Simulation summary

Compound, Symmetry, measured, Theory, Remark, Result
CdMg2Te3, Cc, -, Boltzmann equation in the hybrid HSE06, -, "anisotropy factor κ_lat(max)/κ_lat(min) at T = 300 K from the BTE with the HSE06 hybrid functional 1.15; lattice contribution to the thermal conductivity at 300 K, minimized over direction (Boltzmann equation, HSE06 hybrid functional) 5.05 W/(m·K); average phonon linewidth as a percentage of frequency at 300 K from a BTE calculation at the HSE06 level 1.10 %; average lattice thermal conductivity at 300 K (HSE06) 5.3 W/(m·K)"
double perovskite MoNiBa2O6, -, -, Boltzmann equation in the hybrid HSE06, without scattering by spins, "anisotropy factor κ_lat(max)/κ_lat(min) at T = 300 K from the BTE with the HSE06 hybrid functional 1.00; lattice contribution to the thermal conductivity at 300 K, minimized over direction (Boltzmann equation, HSE06 hybrid functional) 5.81 W/(m·K); average κL at 300 K (HSE06, BTE) 5.81 W/(m·K)"
AlVO3, R-3, -, Boltzmann equation in the hybrid HSE06, without scattering by spins, "anisotropy factor κ_lat(max)/κ_lat(min) at T = 300 K from the BTE with the HSE06 hybrid functional 1.08; lattice contribution to the thermal conductivity at 300 K, minimized over direction (Boltzmann equation, HSE06 hybrid functional) 21.02 W/(m·K); average lattice thermal conductivity at 300 K (HSE06) 21.6 W/(m·K)"
Ca6TeS5, C2/m, -, Boltzmann equation in the hybrid HSE06, -, "anisotropy factor κ_lat(max)/κ_lat(min) at T = 300 K from the BTE with the HSE06 hybrid functional 1.16; lattice contribution to the thermal conductivity at 300 K, minimized over direction (Boltzmann equation, HSE06 hybrid functional) 4.38 W/(m·K); average phonon linewidth as a percentage of frequency at 300 K from a BTE calculation at the HSE06 level 1.24 %; average lattice thermal conductivity at 300 K (HSE06) 4.62 W/(m·K)"
FeCuNa2O4, P2/m, -, Boltzmann equation in the hybrid HSE06, without scattering by spins, "anisotropy factor κ_lat(max)/κ_lat(min) at T = 300 K from the BTE with the HSE06 hybrid functional 2.15; lattice contribution to the thermal conductivity at 300 K, minimized over direction (Boltzmann equation, HSE06 hybrid functional) 6.90 W/(m·K); average lattice thermal conductivity at 300 K (HSE06) 11.78 W/(m·K)"
NiBi2O6, P42/mnm, -, Boltzmann equation in the hybrid HSE06, without scattering by spins, "anisotropy factor κ_lat(max)/κ_lat(min) at T = 300 K from the BTE with the HSE06 hybrid functional 1.14; lattice contribution to the thermal conductivity at 300 K, minimized over direction (Boltzmann equation, HSE06 hybrid functional) 12.12 W/(m·K); average lattice thermal conductivity at 300 K (HSE06) 12.7 W/(m·K)"
zircon VGdO4, -, "thermal conductivity 9.63 W/(m K) (zircon, single crystal, along a, 300 K, 1.3 at% Nd)", Boltzmann equation in the hybrid HSE06, without scattering by spins, "anisotropy factor κ_lat(max)/κ_lat(min) at T = 300 K from the BTE with the HSE06 hybrid functional 1.26; lattice contribution to the thermal conductivity at 300 K, minimized over direction (Boltzmann equation, HSE06 hybrid functional) 7.07 W/(m·K); average lattice thermal conductivity at 300 K (HSE06) 7.7 W/(m·K)"
calcite-type InBO3, R-3c, -, Boltzmann equation in the hybrid HSE06, -, "anisotropy factor κ_lat(max)/κ_lat(min) at T = 300 K from the BTE with the HSE06 hybrid functional 1.01; lattice contribution to the thermal conductivity at 300 K, minimized over direction (Boltzmann equation, HSE06 hybrid functional) 15.93 W/(m·K); mean relative phonon linewidth at 300 K (HSE06) 1.1 %; average κL at 300 K (HSE06, BTE) 16.00 W/(m·K)"
BaSn2P2, R-3m, -, Boltzmann equation in the hybrid HSE06+D3, without scattering by electrons, "anisotropy factor κ_lat(max)/κ_lat(min) at T = 300 K from the BTE with the HSE06 hybrid functional 1.24; lattice contribution to the thermal conductivity at 300 K, minimized over direction (Boltzmann equation, HSE06 hybrid functional) 8.22 W/(m·K); average lattice thermal conductivity at 300 K (HSE06) 9.55 W/(m·K)"
ordered Mg0.2Hg0.8Te, I-4m2, -, Boltzmann equation in the hybrid HSE06, k-mesh untested, "anisotropy factor κ_lat(max)/κ_lat(min) at T = 300 K from the BTE with the HSE06 hybrid functional 1.31; lattice contribution to the thermal conductivity at 300 K, minimized over direction (Boltzmann equation, HSE06 hybrid functional) 0.87 W/(m·K); average lattice thermal conductivity at 300 K (HSE06) 1.05 W/(m·K)"
CuNa4O3, Cc, -, Boltzmann equation in the hybrid HSE06, without scattering by spins, "anisotropy factor κ_lat(max)/κ_lat(min) at T = 300 K from the BTE with the HSE06 hybrid functional 1.17; lattice contribution to the thermal conductivity at 300 K, minimized over direction (Boltzmann equation, HSE06 hybrid functional) 1.14 W/(m·K); average κL at 300 K (HSE06, BTE) 1.23 W/(m·K)"
Ag2InGaO4, P-3m1, -, Boltzmann equation in the hybrid HSE06, -, "anisotropy factor κ_lat(max)/κ_lat(min) at T = 300 K from the BTE with the HSE06 hybrid functional 1.65; lattice contribution to the thermal conductivity at 300 K, minimized over direction (Boltzmann equation, HSE06 hybrid functional) 10.17 W/(m·K); mean relative phonon linewidth at 300 K (HSE06) 2.5 %; average κL at 300 K (HSE06, BTE) 12.36 W/(m·K)"
In3AsP2, Cc, -, Boltzmann equation in the hybrid HSE06, -, "anisotropy factor κ_lat(max)/κ_lat(min) at T = 300 K from the BTE with the HSE06 hybrid functional 1.12; lattice contribution to the thermal conductivity at 300 K, minimized over direction (Boltzmann equation, HSE06 hybrid functional) 37.02 W/(m·K); mean relative phonon linewidth at 300 K (HSE06) 0.7 %; average lattice thermal conductivity at 300 K (HSE06) 38.93 W/(m·K)"
CrGaSbO6, P42nm, -, Boltzmann equation in the hybrid HSE06, without scattering by spins, "anisotropy factor κ_lat(max)/κ_lat(min) at T = 300 K from the BTE with the HSE06 hybrid functional 1.04; lattice contribution to the thermal conductivity at 300 K, minimized over direction (Boltzmann equation, HSE06 hybrid functional) 14.61 W/(m·K); average lattice thermal conductivity at 300 K (HSE06) 14.79 W/(m·K)"
Zn4OS3, P-43m, -, Boltzmann equation in the hybrid HSE06, -, "anisotropy factor κ_lat(max)/κ_lat(min) at T = 300 K from the BTE with the HSE06 hybrid functional 1.00; lattice contribution to the thermal conductivity at 300 K, minimized over direction (Boltzmann equation, HSE06 hybrid functional) 21.01 W/(m·K); mean relative phonon linewidth at 300 K (HSE06) 2.4 %; average κL at 300 K (HSE06, BTE) 21.01 W/(m·K)"
CeNiB2O6, R-3, -, Boltzmann equation in the hybrid HSE06, without scattering by spins, "anisotropy factor κ_lat(max)/κ_lat(min) at T = 300 K from the BTE with the HSE06 hybrid functional 1.02; lattice contribution to the thermal conductivity at 300 K, minimized over direction (Boltzmann equation, HSE06 hybrid functional) 5.07 W/(m·K); average lattice thermal conductivity at 300 K (HSE06) 5.15 W/(m·K)"
CuGdKO3, C2/m, -, Boltzmann equation in the hybrid HSE06, without scattering by spins, "anisotropy factor κ_lat(max)/κ_lat(min) at T = 300 K from the BTE with the HSE06 hybrid functional 4.06; lattice contribution to the thermal conductivity at 300 K, minimized over direction (Boltzmann equation, HSE06 hybrid functional) 1.88 W/(m·K); average lattice thermal conductivity at 300 K (HSE06) 5.15 W/(m·K)"
InMg2SbO6, R3, -, Boltzmann equation in the hybrid HSE06, -, "anisotropy factor κ_lat(max)/κ_lat(min) at T = 300 K from the BTE with the HSE06 hybrid functional 1.09; lattice contribution to the thermal conductivity at 300 K, minimized over direction (Boltzmann equation, HSE06 hybrid functional) 10.34 W/(m·K); mean relative phonon linewidth at 300 K (HSE06) 1.2 %; average κL at 300 K (HSE06, BTE) 10.67 W/(m·K)"
CrVO4-type TiPO4, Cmcm, -, Boltzmann equation in the hybrid HSE06, without scattering by spins, "anisotropy factor κ_lat(max)/κ_lat(min) at T = 300 K from the BTE with the HSE06 hybrid functional 1.40; lattice contribution to the thermal conductivity at 300 K, minimized over direction (Boltzmann equation, HSE06 hybrid functional) 13.72 W/(m·K); average κL at 300 K (HSE06, BTE) 15.83 W/(m·K)"
orthorhombic CrVO4, Cmcm, -, Boltzmann equation in the hybrid HSE06, without scattering by spins, "anisotropy factor κ_lat(max)/κ_lat(min) at T = 300 K from the BTE with the HSE06 hybrid functional 1.12; lattice contribution to the thermal conductivity at 300 K, minimized over direction (Boltzmann equation, HSE06 hybrid functional) 26.75 W/(m·K); average κL at 300 K (HSE06, BTE) 28.36 W/(m·K); directionally averaged HSE06 κL at 300 K with 50 nm grains 12.0 W/(m·K)"
Mn3O4, I41/amd, "thermal conductivity 7.23 W/(m K) (ceramic, 310.9 K, bulk density 4.21 g/cm3)", Boltzmann equation in the hybrid HSE06, without scattering by spins, "anisotropy factor κ_lat(max)/κ_lat(min) at T = 300 K from the BTE with the HSE06 hybrid functional 1.94; lattice contribution to the thermal conductivity at 300 K, minimized over direction (Boltzmann equation, HSE06 hybrid functional) 7.95 W/(m·K); average κL at 300 K (HSE06, BTE) 12.95 W/(m·K); directionally averaged HSE06 κL at 300 K with 50 nm grains 6.7 W/(m·K)"
GaGdO3, Pnma, -, Boltzmann equation in the hybrid HSE06, without scattering by spins, "anisotropy factor κ_lat(max)/κ_lat(min) at T = 300 K from the BTE with the HSE06 hybrid functional 1.19; lattice contribution to the thermal conductivity at 300 K, minimized over direction (Boltzmann equation, HSE06 hybrid functional) 5.78 W/(m·K); average lattice thermal conductivity at 300 K (HSE06) 6.46 W/(m·K)"
Zn4OSe3, P-43m, -, Boltzmann equation in the hybrid HSE06, -, "anisotropy factor κ_lat(max)/κ_lat(min) at T = 300 K from the BTE with the HSE06 hybrid functional 1.00; lattice contribution to the thermal conductivity at 300 K, minimized over direction (Boltzmann equation, HSE06 hybrid functional) 8.09 W/(m·K); mean relative phonon linewidth at 300 K (HSE06) 1.4 %; average κL at 300 K (HSE06, BTE) 8.09 W/(m·K)"
CdTe, P63mc, CdTe (F-43m): thermal conductivity 7.5 W/(m K) (300 K), Boltzmann equation in the hybrid HSE06, -, "anisotropy factor κ_lat(max)/κ_lat(min) at T = 300 K from the BTE with the HSE06 hybrid functional 1.12; lattice contribution to the thermal conductivity at 300 K, minimized over direction (Boltzmann equation, HSE06 hybrid functional) 4.67 W/(m·K); mean relative phonon linewidth at 300 K (HSE06) 2.3 %; average κL at 300 K (HSE06, BTE) 5.03 W/(m·K)"
Mn5O8, C2/m, -, Boltzmann equation in the hybrid HSE06, without scattering by spins, "anisotropy factor κ_lat(max)/κ_lat(min) at T = 300 K from the BTE with the HSE06 hybrid functional 1.79; lattice contribution to the thermal conductivity at 300 K, minimized over direction (Boltzmann equation, HSE06 hybrid functional) 9.50 W/(m·K); average κL at 300 K (HSE06, BTE) 13.86 W/(m·K); directionally averaged HSE06 κL at 300 K with 50 nm grains 6.8 W/(m·K)"
GeV3O9, Cc, -, Boltzmann equation in the hybrid HSE06, without scattering by spins, "anisotropy factor κ_lat(max)/κ_lat(min) at T = 300 K from the BTE with the HSE06 hybrid functional 1.29; lattice contribution to the thermal conductivity at 300 K, minimized over direction (Boltzmann equation, HSE06 hybrid functional) 1.84 W/(m·K); average κL at 300 K (HSE06, BTE) 2.06 W/(m·K); directionally averaged HSE06 κL at 300 K with 50 nm grains 1.7 W/(m·K)"
InScS3, Cmc21, -, Boltzmann equation in the hybrid HSE06+D3, -, "anisotropy factor κ_lat(max)/κ_lat(min) at T = 300 K from the BTE with the HSE06 hybrid functional 5.11; proportion of lattice thermal conductivity due to interband phonon tunnelling at 300 K (Boltzmann transport, HSE06) 2.28 %; average phonon linewidth as a percentage of frequency at 300 K from a BTE calculation at the HSE06 level 1.65 %; phonon thermal conductivity κph at 300 K in the direction of poorest heat conduction, calculated with HSE06 1.70 W/(m·K); average κL at 300 K (HSE06, BTE) 5.54 W/(m·K)"
σ-Ni2P2O7, -, -, Boltzmann equation in the hybrid HSE06, without scattering by spins, "anisotropy factor κ_lat(max)/κ_lat(min) at T = 300 K from the BTE with the HSE06 hybrid functional 1.33; phonon thermal conductivity κph at 300 K in the direction of poorest heat conduction, calculated with HSE06 2.29 W/(m·K); average κL at 300 K (HSE06, BTE) 2.64 W/(m·K)"
MnGa2S4, I-4, -, Boltzmann equation in the hybrid HSE06, without scattering by spins, "anisotropy factor κ_lat(max)/κ_lat(min) at T = 300 K from the BTE with the HSE06 hybrid functional 1.44; lattice contribution to the thermal conductivity at 300 K, minimized over direction (Boltzmann equation, HSE06 hybrid functional) 10.26 W/(m·K); average lattice thermal conductivity at 300 K (HSE06) 11.76 W/(m·K)"